Simulation summary

Calculations on tetragonal lanthanum vanadate with r2SCAN yield a shear modulus (Hill average) of 35.50 GPa, a Young's modulus (Hill average) of 96.63 GPa, an elastic constant C11 of 200.7 GPa, an elastic constant C12 of 35.71 GPa and an elastic constant C13 of 78.23 GPa.
With MACE-MPA-0 (machine-learned potential), we obtain for Fe$_6$CoRh in P$\bar{4}$m2, #115 (remark: without LO-TO splitting) a highest zone-center phonon of 325 cm-1.
With HSEsol, we obtain for Co$_2$NiCu$_2$Al$_5$ in Cm, #8 a density of states within about 0.2 eV of the Fermi level of 0.372 states/eV per atom.
Calculations on ZrRuMnAl in F$\bar{4}$3m, #216 ([001] axis strained uniaxially by +1.6%) with OFR2 yield a magnetic moment of 0.50 μB/atom.
With r2SCAN, we obtain for PbSn$_2$ZnS$_4$ in Pmm2, #25 a computed band gap of 0.00 eV.
With HSE06, we obtain for La$_2$Sc$_4$As$_2$S in Cm, #8 ((001) in-plane biaxial strain of -2.4%) a density of states within about 0.2 eV of the Fermi level of 0.601 states/eV per atom, an energy relative to the unstrained cell of 10.09 meV/atom and a mean in-plane stress, positive in tension of -2.738 GPa.
With HISS, we obtain for Ni$_8$B$_3$C in P422, #89 ((110) in-plane biaxial strain of +1.2%) a volume of 8.4 Å³/atom.
With r2SCAN, we obtain for LaZrNO$_2$ in Pmma, #51 a formation energy of -2.98 eV/atom.
Calculations on Sn4S5Se2Te in P3m1 (-1.5% uniaxial strain along [11-20]) with HSE06+D3(BJ) yield a computed band gap of 0.00 eV.
With optB88-vdW, we obtain for Cd$_5$S$_2$Se$_3$ in I4/mmm, #139 ([001] axis strained uniaxially by -3.6%) a density of states within about 0.2 eV of the Fermi level of 0.268 states/eV per atom.
Experiment gives RuAl2 (Fddd) a Debye temperature of 520 K (orthorhombic TiSi2 type, ceramic, from elastic constants, ultrasonic pulse echo). With r2SCAN, we obtain for C54 RuAl$_2$ an elastic Debye temperature of 591.4 K.
With r2SCAN, we obtain for La$_2$Y$_4$Li$_5$Ag in I4/mmm, #139 a density of states within about 0.4 eV of the Fermi level of 1.049 states/eV per atom.
With TPSS, we obtain for Y2Pt3Pd3 in Pmmm (+2% biaxial strain in the (001) plane) a computed band gap of 0.00 eV.
With r2SCAN, we obtain for BaEuCu$_2$Se$_2$F$_2$ in P4mm, #99 ((001) in-plane biaxial strain of -2%) a magnetic moment of 0.87 μB/atom.
With PBEsol, we obtain for MgCd$_2$Hg$_2$Te$_5$ in Imm2, #44 ((001) in-plane biaxial strain of +1.5%) a volume of 34.5 Å³/atom.
Calculations on ordered PbSnTe0.5S0.5Se in Cm with vdW-DF-C09 yield a computed smallest direct gap of 0.625 eV.
With PBEsol, we obtain for TiFeCoGa in F$\bar{4}$3m, #216 a density of states within about 0.2 eV of the Fermi level of 0.192 states/eV per atom, a mean Fermi velocity of 2.351 10⁵ m/s, a shear modulus (Hill average) of 124.3 GPa, a Young's modulus (Hill average) of 312.7 GPa, an elastic constant C11 of 364.1 GPa and an elastic constant C12 of 141.2 GPa.
Calculations on SiSn in P3m1, #156 with HSE06 yield a volume of 27.0 Å³/atom.
Calculations on TaNb$_2$Co$_2$Al$_7$ in Cm, #8 ([010] axis strained uniaxially by -0.75%) with r2SCAN yield a density of states within about 0.4 eV of the Fermi level of 0.611 states/eV per atom, an energy relative to the unstrained cell of 0.863 meV/atom and a uniaxial stress, positive in tension of -2.330 GPa.
Calculations on YPtP in P$\bar{6}$m2, #187 with r2SCAN yield an elastic Debye temperature of 310.5 K.
Calculations on TiFe$_2$Cd in P4/mmm, #123 with MS1 (remark: doubtful) yield a volume of 15.0 Å³/atom.
Calculations on Sc$_3$Ru$_2$Zn$_4$ in C2/m, #12 with PBEsol yield a bulk modulus of 107 GPa.
Calculations on W$_3$MoO$_{12}$ in I4mm, #107 (+2.4% [100] uniaxial strain, lateral dimensions fixed) with PBEsol yield an onset of strong absorption (10 per μm) of 1.845 eV, a reflectance at 589 nm of 22.46 %, a refractive index at 589 nm of 2.692, a refractive index at 193 nm of 1.484 and an extinction coefficient at 193 nm of 0.766.
Calculations on ZrICl in P1, #1 (ordered, space group P1) with HSE06+D3 yield a volume of 28.4 Å³/atom.